First-principles data

At the GGA-PBEsol level, ZrSnO4 (I41/a, no. 88) shows a volume per atom of 11.4 Å³ per atom.
At the DFT-LDA level, ScBiSe3 (P21/m) shows a hole conductivity effective mass (directional harmonic mean) of 0.456 m0.
At the GGA-PBEsol level, HfRhBi (F-43m) shows a volume per atom of 21.2 Å³ per atom.
At the r²SCAN level, zinc-blende ZnS (F-43m) (-3% biaxial strain in the (111) plane) shows a lattice parameter a of 5.315 Å, a mass density of 4.317 g/cm³, a mean NN distance of 2.297 Å, a shortest center-to-vertex distance in the S coordination polyhedron of 2.297 Å, a distance from S to its farthest first-shell neighbor of 2.318 Å and a relative change in the (111) interplanar spacing of 1.942 %. As measured, unstrained ZnS (F-43m) has a = 5.41 Å (quoted from Landolt-Börnstein). As measured, unstrained ZnS (cubic, F-43m) has a density of 4.088 g/cm³ (single crystal, 298 K).
At the SOGGA level, ordered Cd0.5Zn1.5AuAg3 (C2/m, no. 12) shows a ΔEf of -0.08 eV per atom.
At the r²SCAN+SOC level, ordered Ba0.25Sr0.75HgIn (Pm, no. 6) shows a volume per atom of 29.3 Å³ per atom.
At the r²SCAN level, Sn2CrMoS8 (P3m1) (remark: not the ground state) shows a DOS within ~0.4 eV of EF of 0.188 states/eV per atom, an electron spin polarization in an energy window around EF of 56.43 % and a maximum atom-resolved spin moment of 2.703 μB.
According to rMS-RPBEl, CaIn2O4 (calcium indium oxide) (P21/m, no. 11) has a volume per atom of 14.7 Å³ per atom.